compound & symmetry & case & lab value & method & average volume per atom [Å³/atom] \\
\hline
X2 phase Y2SiO5 & - & +1.5% biaxial strain in the (010) plane & unstrained Y2SiO5 (C2/c): volume = 13.83 Å³/atom (diffraction) & r2SCAN & 13.7 \\
Kr & Fm-3m & at 8 GPa & - & HSE06+D3 & 29.0 \\
intermetallic AgCu & R-3m & -1.5% uniaxial strain along [0001] & - & PBEsol & 14.2 \\
Al2CoIr2FeZr2 & P-4m2 & +0.5% uniaxial strain along [001] & - & r2SCAN & 15.0 \\
magnesium lanthanum nitride MgLa3N & Pmmm & - & - & optB86b-vdW & 27.3 \\
YCo5 & P6/mmm & +2% uniaxial strain along [11-20] & unstrained YCo5 (P6/mmm): volume = 14.02 Å³/atom (diffraction) & SevenNet-0 (machine-learned potential) & 13.9 \\
copper indium bismuth selenide CuIn2BiSe2 & I-4m2 & - & - & MACE-MPA-0 (machine-learned potential) & 29.7 \\
calcium lanthanum indium sulfide Ca2LaInS4 & P2/m & +2.4% biaxial strain in the (001) plane & - & PBEsol & 25.0 \\